| formula | symmetry | case | functional | remark | calculated direct band gap [eV] | lab value |
|---|---|---|---|---|---|---|
| Cd2STe | #160 | - | r²SCAN+rVV10 | - | 0.438 | - |
| Ba3HfZr2O9 | Cmmm | +1% biaxial strain in the (001) plane | HSE06@PBE | - | 5.241 | - |
| CsF2K | #123 | in the CsRbF2 lattice | GW (G₀W₀@PBE) | - | 8.136 | - |
| AsClCuGa | #9 | uniaxial [010] strain of -1.5% | DFT (PBEsol) | - | 0.433 | - |
| 2H-tungsten diselenide | - | - | GW (G₀W₀@PBEsol) | - | 1.981 | smallest direct gap = 1.62 eV (300 K, piezoreflectance) |
| BaFNZn | #129 | - | DFT (PBE) | - | 1.554 | - |
| BiLi4O12TaV2 | #146 | (0001) in-plane biaxial strain of +2.4% | optB86b-vdW+U | - | 1.665 | - |
| HfO8SnZr2 | #38 | under +6.75% shear between [001] and [100] | HSE06@PBE | - | 4.788 | - |
| CaO8Ta2Zr | #5 | (100) in-plane biaxial strain of -0.5% | DFT (PBEsol) | - | 3.660 | - |
| Hg2S7SeZn6 | #156 | (11-20) in-plane biaxial strain of -2% | mBJ | - | 2.002 | - |
| Sn3GeSi2 | P3m1 | +1% biaxial strain in the (10-10) plane, other dimensions held | HSE03 | doubtful: the gap is so narrow that the bands may be crossed or inverted | 0.105 | - |
| wurtzite cadmium sulfide | - | uniaxial [0001] strain of -2.4% | HSE06@PBE | - | 2.167 | unstrained CdS (P63mc): band gap = 2.42 eV |
| Mo2SeTe3 | P3m1 | at 4 GPa | PBE0@PBE | - | 2.152 | - |
| Al2GaP3 | #119 | - | DFT-LDA | - | 1.699 | - |
| rhombohedral BaTiO3 | R3m | +4.5% biaxial strain in the (0001) plane, other dimensions held | PBEsol0 | - | 5.378 | unstrained BaTiO3 (tetragonal, P4mm): smallest direct gap = 3.05 eV (single crystal, 298 K, from k^2 extrapolation, optical absorption edge) |
| O5SnW | #26 | uniaxial [001] strain of +1% | r²SCAN+SOC | - | 1.952 | - |
| tungsten ditelluride (WTe2) | - | two-dimensional (2D) nanosheet, biaxial strain ε_∥ = -0.75% | HSE06@PBE | doubtful: the step to a band edge, which was taken from another method's bands, may not hold here | 1.698 | - |
| rock salt rubidium chloride | #225 | - | GW (G₀W₀@PBE) | - | 7.677 | band gap = 8.3 eV |
| 8H-silicon carbide | - | uniaxial [0001] strain of -3% | HSE06+D4 | - | 3.836 | unstrained SiC (cubic, F-43m): smallest direct gap = 6.0 eV (300 K) |
| scandium nitride (ScN) | #194 | (0001) in-plane biaxial strain of +1.5% | PBE0 | - | 2.992 | unstrained ScN (rock-salt, Fm-3m): smallest direct gap = 2.1 eV |
| CO6Si2 | #5 | uniaxial [010] strain of -2% | HSE06@PBE | - | 8.324 | - |
| cubic lead titanate | #221 | - | DFT (PBE) | - | 1.610 | - |
| Ge5SnN8 | R-3m | - | DFT (PBEsol) | - | 1.285 | - |
| MgZnO2 | P4/mmm | +1.5% uniaxial strain along [110] | HSE06@PBE | - | 4.459 | MgZnO2 (alloy, P63mc): band gap = 4.5 eV (film) |
| MgO6Sn2Zn | #6 | uniaxial [010] strain of +1% | DFT (PBEsol) | - | 0.398 | - |
| antifluorite magnesium germanide | #225 | at 1.5 GPa | r²SCAN+rVV10 | - | 1.854 | Mg2Ge (antifluorite, Fm-3m) at ambient pressure: smallest direct gap = 1.64 eV (E0 transition at k = 0, tentative assignment, electroreflectance) |
| Bi3GeSbTe7 | #156 | (0001) in-plane biaxial strain of +3% | HSE06@PBE | doubtful: the step to a band edge, which was taken from another method's bands, may not hold here | 0.367 | - |
| CdPb3S4 | #47 | (001) in-plane biaxial strain of +1% | revPBE | - | 0.539 | - |
| MgO4Zn3 | #160 | uniaxial [1-100] strain of +1% | PBE+D4 | - | 1.055 | MgO4Zn3 (alloy, P63mc): band gap = 3.83 eV (film, optical absorption) |
| HfSiO4 | F-43m | at 1.5 GPa | DFT (PBEsol) | - | 4.980 | - |
| GaIn3P4 | #25 | - | GW (G₀W₀@PBE) | - | 1.389 | In0.75Ga0.25P (P63mc): band gap = 1.6 eV (nanostructure, 10 K, photoluminescence assigned to band-to-band emission) |
| CaCdCl4 | - | two-dimensional (2D) nanosheet, uniaxially strained in-plane by +3%, normal to a shortest lattice vector | r2SCAN meta-GGA | - | 4.694 | - |